Simulation summary

Q: What does hybrid DFT (HSE06) give for calcium dioxide (CaO2) (Immm, no. 71)?
A: The computed smallest valence-to-conduction band gap at the same k-point is 4.595 eV.

Task: estimate the GW (G₀W₀@HSE06) result for tetradymite-type Sb2SeTe2 (R-3m, no. 166) (+4.5% shear strain between [1-100] and [0001]).
Answer: computed smallest valence-to-conduction band gap at the same k-point 0.366 eV
In experiments on unstrained Sb2SeTe2 (R-3m), the band gap is 0.34 eV (296 K, optical transmission).

Q: What does MACE-MPA-0 (machine-learned potential) give for Li2LaInO4 (I-42m, no. 121)?
A: The C44 is 23.45 GPa, the Poisson's ratio ν_H in the Hill approximation is 0.348, the polycrystalline P-wave velocity is 4.792 km/s, the S-wave velocity of the polycrystalline material is 2.315 km/s and the Θ_D (elastic) is 330.1 K.

Task: estimate the DFT (r2SCAN) result for BaCdOSe (P6_3mc, no. 186) (-0.75% biaxial strain in the (0001) plane) (remark: without LO-TO splitting).
Answer: highest-frequency Γ mode without LO–TO splitting 514 cm-1

Task: estimate the DFT (r2SCAN) result for SrAlZn2Ga (Imm2, no. 44).
Answer: electron-phonon coupling constant λ 0.378 and electron mean free path at room temperature 10.67 nm

Task: estimate the hybrid DFT (HSE06) result for NaLiSrBr4 (Cm, no. 8) (at 1 GPa).
Answer: volume 30.3 Å³/atom

Task: estimate the r²SCAN+D4 result for Ca2AsN3 (Cmc21).
Answer: direction-averaged optical dielectric constant 4.589 and polarization-averaged long-wavelength refractive index 2.142

Q: What does PET-OMat-S (machine-learned potential) give for Lu2Rh2Sb (Immm, no. 71)?
A: The Voigt–Reuss–Hill shear modulus is 38.47 GPa, the modulus of elasticity (Hill average) is 103.7 GPa, the Poisson's ratio ν_H in the Hill approximation is 0.348, the polycrystalline P-wave velocity is 3.873 km/s, the S-wave velocity of the polycrystalline material is 1.869 km/s and the Θ_D (elastic) is 228.8 K.

Task: estimate the PBEsol+DMFT result for LaNiMnGe2 (F222).
Answer: largest paramagnetic-state d-shell local moment at long times 2.919 Bohr magnetons and maximum short-time (τ = 0) d-shell moment 3.221 Bohr magnetons

Q: What does MACE-MPA-0 (machine-learned potential) give for AgBi3O6 (P2/m, no. 10)?
A: The volume is 16.0 Å³/atom.

Task: estimate the DFT (r2SCAN) result for LaCuGa2Al (I-4m2).
Answer: 300 K lattice-scattering resistivity in the basal plane 16.60 μΩ cm, c-axis resistivity due to electron-phonon scattering at room temperature 29.19 μΩ cm, electron-phonon coupling constant λ 0.321 and electron mean free path at room temperature 11.22 nm

Q: What does DFT-PBEsol give for Hf2ZrGa3Al6 (Fmmm) (-0.8% biaxial strain in the (001) plane)?
A: The lowest optical phonon frequency at Γ (imaginary shown as negative) is 77.34 cm-1.

Task: estimate the SevenNet-0 (machine-learned potential) result for Pt4Pd3In (I4/mmm, no. 139) (remark: without LO-TO splitting).
Answer: highest-frequency Γ mode without LO–TO splitting 152 cm-1

Q: What does DFT (LDA) give for ordered HgS0.4Te0.6 (R3m, no. 160)?
A: The volume is 28.9 Å³/atom.

Task: estimate the DFT-PBEsol result for Y3NiIn2Al3 (P-62m, no. 189).
Answer: lowest optical phonon frequency at Γ (imaginary shown as negative) 101.3 cm-1, 300 K lattice-scattering resistivity in the basal plane 24.90 μΩ cm, c-axis resistivity due to electron-phonon scattering at room temperature 54.87 μΩ cm, electron-phonon coupling constant λ 0.187 and electron mean free path at room temperature 10.52 nm

Q: What does hybrid DFT (HSE06) give for SnSiO4 (C2221)?
A: The electron band mass is 0.53 m_0.